DFT results

Formula	Symmetry	Case	Method	Remark	Result	lab value
Nb3Sn	Pm-3m	+3.6% shear strain between [001] and [110]	WC	-	DOS within ~0.2 eV of E$_F$ 0.997 states/eV per atom; strain energy E$_s$ 6.227 meV atom⁻¹; σ$_{shear}$ 3.056 GPa	-
BaCoSO	Cmcm	+2.25% uniaxial strain along [010], other dimensions held	GGA-PBEsol	-	DOS within ~0.2 eV of E$_F$ 0.619 states/eV per atom; largest local magnetic moment (spin contribution) 2.240 μ_B; strain energy E$_s$ 2.742 meV atom⁻¹; uniaxial stress σ (positive in tension) 2.253 GPa	unstrained BaCoSO (orthorhombic, BaZnSO type, Cmcm): ordered moment 2.75 μB (for Co, neutron powder diffraction)
Ru$_2$Ag$_2$AlAs	P4mm	-	GGA-PBE	-	DOS within ~0.2 eV of E$_F$ 0.913 states/eV per atom	-
TiVSi4	Amm2	+2.4% biaxial strain in the (010) plane, other dimensions held	r²SCAN	-	DOS within ~0.2 eV of E$_F$ 0.452 states/eV per atom	-
BiVS$_4$	P$\bar{6}$m2	+2.4% uniaxial strain along [1-100]	GGA-PBE	-	DOS within ~0.2 eV of E$_F$ 0.747 states/eV per atom; spin polarization near E$_F$ -20.46 %; largest local magnetic moment (spin contribution) 0.640 μ_B	-
ordered Zr$_{0.75}$Ti$_{0.25}$Si	Pm	-	GGA-PBEsol	-	DOS within ~0.2 eV of E$_F$ 0.283 states/eV per atom	-
EuSnNSb	P3m1	-	r²SCAN	doubtful	DOS within ~0.2 eV of E$_F$ 0.467 states/eV per atom; spin polarization near E$_F$ 19.52 %	-
elemental selenium	Pm$\bar{3}$m	-	PBE+D3(BJ)	-	DOS within ~0.2 eV of E$_F$ 0.478 states/eV per atom; mean Fermi velocity ⟨v$_F$⟩ 16.36 10⁵ m/s; relative energy vs. the P3221 polymorph 100.5 meV atom⁻¹	-
Mn$_3$Co$_2$Pt$_5$	P2/m	-	GGA-PBE	-	DOS within ~0.2 eV of E$_F$ 0.827 states/eV per atom; spin polarization near E$_F$ -18.21 %; largest local magnetic moment (spin contribution) 3.633 μ_B	-
MnPtNi$_6$	P4/mmm	-	DFT-LDA	-	DOS within ~0.2 eV of E$_F$ 1.603 states/eV per atom; spin polarization near E$_F$ -31.78 %; largest local magnetic moment (spin contribution) 2.876 μ_B	-
CePtGa$_3$	I$\bar{4}$m2	-	GGA-PBEsol	doubtful	DOS within ~0.2 eV of E$_F$ 1.323 states/eV per atom; spin polarization near E$_F$ 57.67 %	-
ReSb4	P-1	-1% biaxial strain in the (100) plane	GGA-PBE	-	DOS within ~0.2 eV of E$_F$ 0.348 states/eV per atom	-
CoNiCu$_2$	Pmm2	+2% uniaxial strain along [100], other dimensions held	GGA-PBE	-	DOS within ~0.2 eV of E$_F$ 0.927 states/eV per atom; spin polarization near E$_F$ -57.57 %; largest local magnetic moment (spin contribution) 1.805 μ_B; strain energy E$_s$ 2.809 meV atom⁻¹	-
NiAuSn8	C222	+2% biaxial strain in the (001) plane, other dimensions held	r²SCAN	-	DOS within ~0.2 eV of E$_F$ 0.406 states/eV per atom; half-trace of the in-plane stress tensor (compression negative) 2.575 GPa	-
BaSiSO$_6$	F$\bar{4}$3m	-	GGA-PBE	doubtful	DOS within ~0.2 eV of E$_F$ 0.328 states/eV per atom	-
ZrTaTi$_2$Si$_4$	Cmmm	+0.5% uniaxial strain along [100]	GGA-PBEsol	-	DOS within ~0.2 eV of E$_F$ 0.576 states/eV per atom; strain energy E$_s$ 0.129 meV atom⁻¹; uniaxial stress σ (positive in tension) 0.766 GPa	-
Ni$_3$Sn$_4$	C2/m	+1.6% biaxial strain in the (010) plane	GGA-PBEsol	-	DOS within ~0.2 eV of E$_F$ 0.398 states/eV per atom; strain energy E$_s$ 4.555 meV atom⁻¹; half-trace of the in-plane stress tensor (compression negative) 2.598 GPa	-
RuNi3Ge2Si2	Pm	-1% biaxial strain in the (001) plane	GGA-PBE	-	DOS within ~0.2 eV of E$_F$ 0.277 states/eV per atom; strain energy E$_s$ 2.190 meV atom⁻¹; half-trace of the in-plane stress tensor (compression negative) -2.709 GPa	-
InBNSb	P3m1	-	GGA-PBEsol	-	DOS within ~0.2 eV of E$_F$ 0.132 states/eV per atom	-
Au$_2$SbCl	R3m	-	PBEsol+D4	-	DOS within ~0.2 eV of E$_F$ 0.265 states/eV per atom; mean Fermi velocity ⟨v$_F$⟩ 6.860 10⁵ m/s	-
Sn$_2$Al	I4/mmm	-3% uniaxial strain along [110]	r²SCAN+rVV10	-	DOS within ~0.2 eV of E$_F$ 0.503 states/eV per atom	-
TiNbSi$_2$	Pmm2	-	TPSS	-	DOS within ~0.2 eV of E$_F$ 0.571 states/eV per atom	-
CsCl-type ruthenium monoaluminide	-	at 7.5 GPa	LDA (VWN)	-	DOS within ~0.2 eV of E$_F$ 0.765 states/eV per atom; mean Fermi velocity ⟨v$_F$⟩ 5.747 10⁵ m/s; orientationally averaged unscreened plasma frequency 7.922 eV; direction-averaged ρλ 5.499 10⁻¹⁶ Ω m²	-
V$_2$Ir$_3$Cu$_3$	P$\bar{4}$m2	at 5 GPa	GGA-PBEsol	-	DOS within ~0.2 eV of E$_F$ 0.926 states/eV per atom; spin polarization near E$_F$ 29.49 %; largest local magnetic moment (spin contribution) 0.710 μ_B	-